VCo$_{3}$Te$_{4}$ (P$\bar{4}$3m, No. 215) / rSCAN / ΔE$_{f}$ -0.01 eV atom⁻¹
ordered Hg$_{0.25}$Cd$_{0.75}$S$_{0.5}$Se$_{0.5}$ (R3m, No. 160) / DFT-PBEsol (remark: without LO-TO splitting) / highest Γ-point phonon frequency 279 1/cm
Li$_{2}$HgBr$_{2}$I$_{2}$ (P1, No. 1) / HSE03+SOC / calculated minimum direct energy gap 2.838 eV / hole eff. mass (directional harmonic avg.) 0.907 m_0
chalcopyrite MgSiP$_{2}$ (I$\bar{4}$2d, No. 122) / MS-B86bl / mean atomic volume 21.2 Å³/atom [experiment: volume = 20.65 Å³/atom (diffraction)]
Li$_{5}$AuO$_{2}$Te (P4/mmm, No. 123) / PET-OMAD-S (machine-learned potential) / mean atomic volume 14.9 Å³/atom
MnHgS$_{2}$ (P3m1, No. 156) / hybrid DFT (HSE06) / magnetization M 1.25 μ_B/atom
Cd5SSe3Te (R3m) / DFT-PBEsol / lowest optical phonon frequency at Γ (imaginary shown as negative) 21.66 1/cm
LiYCl4 (C2/m), +2% uniaxial strain along [010] / r²SCAN+D3(BJ)-ATM / calculated VBM–CBM gap 4.19 eV
ordered In$_{0.2}$Sc$_{0.2}$Al$_{0.6}$N (R3m, No. 160), +2.4% uniaxial strain along [0001] / HSE12 / calculated minimum direct energy gap 2.911 eV / energy difference ΔE with respect to the unstrained lattice 7.581 meV/atom / σ (uniaxial, tension positive) 8.398 GPa
PtAgCuAl (P4$_{2}$/mmc, No. 131) / hybrid DFT (HSE06) / ΔE$_{f}$ -0.42 eV atom⁻¹
Sc2AlGaN4 (C2/m), +2.4% biaxial strain in the (001) plane / BLYP / calculated minimum direct energy gap 1.683 eV
ordered BiInS$_{0.5}$Te$_{2.5}$ (R3m, No. 160) / rVV10 / ΔE$_{f}$ -0.25 eV atom⁻¹
ordered ZnS$_{0.25}$Se$_{0.75}$ (P$\bar{4}$3m, No. 215), at 2 GPa / DFT-PBEsol / mean atomic volume 21.0 Å³/atom
NaScW$_{2}$O$_{8}$ (I$\bar{4}$, No. 82) / hybrid DFT (HSE06) / calculated minimum direct energy gap 4.972 eV
ordered Ga$_{0.5}$Al$_{0.5}$As$_{0.5}$Sb$_{0.5}$ (Pmm2, No. 25), -1.5% biaxial strain in the (001) plane / WC (remark: doubtful: the gap is so narrow that the bands may be crossed or inverted) / calculated minimum direct energy gap 0.269 eV
LaCo2Ga2 (I4/mmm) / hybrid DFT (HSE06) / lowest optical phonon frequency at Γ (imaginary shown as negative) 99.87 1/cm
rock-salt SnTe / DFT-PBEsol (remark: doubtful: the k-mesh, or the interpolation on it, may be too coarse; without LO-TO splitting) / highest Γ-point phonon frequency 27 1/cm [experiment: zone-centre TO phonon = 3.2 meV (rock salt, 4 K)]
BaScAgTe2Se (Cmcm) / DFT-PBEsol / hole eff. mass (directional harmonic avg.) 0.271 m_0 / isotropic shear modulus μ (Hill approximation) 26.27 GPa / E$_{VRH}$ 66.46 GPa / maximum phonon frequency at Γ (simulation cell) 215.0 1/cm / energy of mixing ΔE$_{mix}$ (reference states: BaScAgSe$_{3}$ and BaScAgTe$_{3}$, both in space group Cmcm) -0.303 meV/atom / Poisson's ratio (Hill) 0.265
MoSn$_{3}$S$_{6}$Se$_{2}$ (C2/m, No. 12) / DFT (r2SCAN) / theoretical density 4.607 g/cm3 / mean NN distance 2.520 Å / length of lattice vector a 12.77 Å / cell length b 7.544 Å / unit-cell parameter c 7.314 Å / lattice angle β of the conventional cell 124.8 °
Sr$_{3}$Sc$_{2}$Li$_{2}$O$_{5}$Se$_{2}$ (I4/mmm, No. 139) / r²SCAN+D3(BJ) / m$_{e}$* 0.48 m_0
Sr2Sc3InO8 (Cm), +2.25% biaxial strain in the (100) plane, other dimensions held / SevenNet-0 (machine-learned potential) (remark: without LO-TO splitting) / highest Γ-point phonon frequency 596 1/cm
ordered Sn$_{1.5}$Ge$_{1.5}$N$_{4}$ (R$\bar{3}$m, No. 166) / DFT-PBEsol (remark: doubtful) / mean electronic dielectric constant ε$_{∞}$ 7.968 / average κ$_{L}$ at 300 K 30.10 W m⁻¹ K⁻¹ / 300 K lattice thermal conductivity (LTC) transverse to the c axis 27.56 W m⁻¹ K⁻¹ / lattice thermal conductivity parallel to c (300 K) 35.17 W m⁻¹ K⁻¹ / average κ$_{L}$ at 300 K (isotopically pure) 31.53 W m⁻¹ K⁻¹ / directionally averaged long-wavelength refractive index 2.823
VTaCB (P$\bar{6}$m2, No. 187) / MACE-MPA-0 (machine-learned potential) / lowest optical phonon frequency at Γ (imaginary shown as negative) 182.8 1/cm
ordered Sr$_{0.5}$Ca$_{0.5}$Mg$_{2}$SiSn (Amm2, No. 38) / DFT (LDA) / density of states N(E) averaged over approximately E$_{F}$ ± 0.2 eV 0.356 states/eV per atom
Au$_{4}$Se$_{4}$Br$_{3}$F (P1, No. 1) / DFT-PBEsol / ΔE$_{f}$ -0.25 eV atom⁻¹
ordered InP$_{0.4}$As$_{0.6}$ (C2, No. 5) / GFN1-xTB (tight binding) / mean atomic volume 27.4 Å³/atom
FeN (I4/mmm, No. 139) / DFT (r2SCAN) / mean atomic volume 8.9 Å³/atom [experiment: FeN (F-43m): volume = 9.99 Å³/atom (diffraction)]
LaZnSi (P$\bar{6}$m2, No. 187), +3% biaxial strain in the (0001) plane, other dimensions held / DFT-PBEsol / lowest optical phonon frequency at Γ (imaginary shown as negative) 104.1 1/cm
WMoNiAl (F$\bar{4}$3m, No. 216) / RPA@r²SCAN (remark: doubtful: a missing or small moment may come from starting with too little spin, or none) / ΔE$_{f}$ 0.02 eV atom⁻¹
CaLaCuGa (F-43m) / hybrid DFT (HSE06) (remark: without LO-TO splitting) / highest Γ-point phonon frequency 177 1/cm
HF (Cmc21), at 1 GPa / HSE06+D3 (remark: doubtful: two programs disagree under rVV10) / length of lattice vector a 4.997 Å / cell length b 3.225 Å
Zr4CN3 (Pmmm) / AM05 / mean atomic volume 12.1 Å³/atom